DFT results

HfTaTi2Si4 (Pmmm, #47); PBEsol; mean atomic volume: 15 Å3/atom
ordered Al0.5Ga0.5Cl3 (C2, #5); PBE+D4; mean atomic volume: 23 Å3/atom
Al2Ga2NAs2P (Pm, #6); PBE; mean atomic volume: 20 Å3/atom
Al6AgZn2Nb4Si3 (Pmm2, #25); PET-OMat-S (machine-learned potential); mean atomic volume: 16 Å3/atom
La2Li2Si3 (Cmcm, #63); PET-MAD-S 1.6 (machine-learned potential); mean atomic volume: 21 Å3/atom
BiZnCaF (P4/nmm, #129); PBEsol; mean atomic volume: 20 Å3/atom
ordered Zr0.5Ti0.5Si (Pmn2_1, #31); PBE; mean atomic volume: 16 Å3/atom
rock salt zinc monoxide (Fm-3m, #225); r²SCAN; mean atomic volume: 10 Å3/atom [experiment: ZnO (P63mc): volume 11.90 Å³/atom (298 K, diffraction)]
Sn3PbO4 (Pmm2, #25); revPBE+D3(BJ); mean atomic volume: 18 Å3/atom
B20 NiSi (P213); PBEsol; mean atomic volume: 11 Å3/atom [experiment: NiSi (Pnma): volume 12.10 Å³/atom (diffraction)]
SnCdPbTeSe2 (Cm, #8); PBEsol; mean atomic volume: 27 Å3/atom
NbC (P63/mmc); SevenNet-0 (machine-learned potential); mean atomic volume: 11 Å3/atom [experiment: NbC (Fm-3m): volume 11.16 Å³/atom (diffraction)]